| formula | symmetry | case | method | remark | result | measured |
|---|---|---|---|---|---|---|
| LiCuVF$_6$ | No. 149 | - | OFR2 | - | near-Fermi-level density of states (DOS, window half-width ≈ 0.2 eV) 0.386 states/eV per atom; spin polarization ratio near the Fermi energy 100 %; highest spin moment of any atom 1.499 μB | - |
| K$_2$MnCl$_4$Br$_2$ | No. 139 | - | DD-r2SCANH | - | calculated electronic band gap 1.89 eV | - |
| Sn$_3$Te$_4$ | No. 166 | +1.5% biaxial strain parallel to (0001) | LDA (VWN) | - | near-Fermi-level density of states (DOS, window half-width ≈ 0.2 eV) 0.263 states/eV per atom | - |
| USbAs | No. 129 | - | AM05 | - | near-Fermi-level density of states (DOS, window half-width ≈ 0.2 eV) 2.339 states/eV per atom; spin polarization ratio near the Fermi energy 78.47 %; highest spin moment of any atom 1.388 μB | - |
| Fe4Sb4Se3S | P1 | - | TM | - | calculated electronic band gap 0.65 eV | - |
| HgMoO$_4$ | No. 13 | - | WC | - | calculated direct band gap 1.939 eV | - |
| ScIn$_2$BN$_4$ | No. 160 | - | PBEsol | - | formation energy -0.30 eV/atom | - |
| UAgAl | No. 194 | - | HSE06 | - | calculated electronic band gap 0.00 eV | - |
| MgZn$_3$S$_3$Te | No. 156 | - | HSE06 | - | calculated direct band gap 1.331 eV; hole effective mass (harmonic mean over directions) 0.326 m₀ | - |
| Pb$_7$STe$_6$ | No. 12 | - | PBEsol | - | atomic volume 32.1 A^3/atom | - |
| SrN$_6$ | No. 11 | uniaxial strain ∥ [100]: +1.5%, transverse dimensions constant | r2SCAN | - | mean distance to the closest neighbouring atom 1.395 Å; shortest center-to-vertex distance in the Sr coordination polyhedron 2.711 Å; longest center-to-vertex distance in the Sr coordination polyhedron 2.982 Å | - |
| Au$_4$SnGeSb$_2$ | No. 10 | - | PBEsol | - | atomic volume 21.6 A^3/atom | - |
| ScTa2Ga4 | I4/mmm | on the lattice of ScV2Ga4 | v2-sregTM | - | calculated electronic band gap 0.00 eV | - |
| BaCo$_2$Si | No. 194 | under biaxial strain of -3.6% in the (0001) plane, other dimensions fixed | r2SCAN | - | net spin moment 0.76 μB/atom | - |
| NdBiTe | P4/nmm | - | PBEsol+U+SOC | - | net spin moment 0.99 μB/atom | - |
| MgBe$_3$Se$_4$ | No. 215 | - | HSE06 | - | effective mass of electrons 0.39 m₀ | - |
| Hf$_5$Se$_4$ | No. 87 | in the Hf$_5$Te$_4$ lattice | PBEsol | - | near-Fermi-level density of states (DOS, window half-width ≈ 0.2 eV) 0.646 states/eV per atom | - |
| RuCo$_2$GeSi$_2$ | No. 38 | - | HSE06 | - | near-Fermi-level density of states (DOS, window half-width ≈ 0.2 eV) 0.194 states/eV per atom; spin polarization ratio near the Fermi energy 21.50 %; highest spin moment of any atom 1.234 μB | - |
| Mg$_2$GeO$_4$ | No. 12 | in the Mg$_2$SnO$_4$ lattice | CAM-B3LYP | doubtful: a control may not isolate what it is meant to, or may not be quite as described | calculated electronic band gap 7.56 eV | Mg2GeO4 (spinel, Fd-3m): optical gap = 5.1 eV (film, spectroscopic ellipsometry) |
| NiCuAl | Imma | - | MACE-MPA-0 (machine-learned potential) | - | formation energy -0.17 eV/atom | - |
| 36H-SiC | P3m1 | -2.25% biaxial strain in the (0001) plane, other dimensions held | HSE06 | - | effective mass of electrons 0.51 m₀ | unstrained SiC (phase not stated): electron mass = 0.6 m_e (mean value) |
| YNiAg | Pmma | - | PBEsol | - | near-Fermi-level density of states (DOS, window half-width ≈ 0.2 eV) 0.734 states/eV per atom | - |
| Cs2IrF5 | P4/mmm | - | PBEsol | - | B$_0$ 24 GPa | - |
| D019 WCo$_3$ | - | +1.2% biaxial strain parallel to (0001) | PBEsol | - | unit cell dimension a 5.107 Å; c 4.016 Å; density ρ 13.21 g/cm^3; mean distance to the closest neighbouring atom 2.478 Å; shortest center-to-vertex distance in the Co coordination polyhedron 2.466 Å; longest center-to-vertex distance in the Co coordination polyhedron 2.628 Å | unstrained WCo3 (Ni3Sn type (D0_19), P63/mmc): a = 5.13, c = 4.13 Å (X-ray diffraction) |
| GeBi$_2$Te$_4$ | No. 166 | -2.4% uniaxial strain parallel to [11$\bar{2}$0] | r2SCAN+rVV10 | - | hole effective mass (harmonic mean over directions) 0.174 m₀; strain energy E$_s$ 3.652 meV per atom; uniaxial normal stress (compression negative) -1.496 GPa | - |
| Hf$_2$CoCu$_3$Al$_2$ | No. 156 | -0.8% uniaxial strain parallel to [11$\bar{2}$0] | HSE06 | - | atomic volume 14.9 A^3/atom | - |
| Cu$_2$NiSnO$_4$ | No. 10 | ↑↑↓↓ spin order | r2SCAN | - | highest spin moment of any atom 1.633 μB; energy relative to the FM-initialized state -2.789 meV per Ni atom | - |
| Nb2NiBi | P21/m | +1% biaxial strain in the (010) plane, other dimensions held | r2SCAN | - | mean distance to the closest neighbouring atom 2.618 Å; shortest center-to-vertex distance in the Ni coordination polyhedron 2.594 Å; longest center-to-vertex distance in the Ni coordination polyhedron 2.659 Å | - |
| C11H24Cl6Ga2Te2 | P-1 | - | rVV10 | - | formation energy -0.38 eV/atom | - |
| hexagonal close-packed V | - | - | PBEsol | - | atomic volume 13.3 A^3/atom | V (Im-3m): volume = 13.82 Å³/atom (diffraction) |
| wurtzite ZnO | P63mc | +2.4% biaxial strain in the (10-10) plane, other dimensions held | r2SCANh | - | calculated direct band gap 1.966 eV | unstrained ZnO (P63mc): band gap = 3.2 eV (300 K) |
| C$_6$H$_4$ClNO$_2$ | No. 1 | - | HSE06+D3(BJ) | - | minimum optical phonon frequency ω$_{min}$ at the Γ point (imaginary modes negative) 60.94 1/cm | - |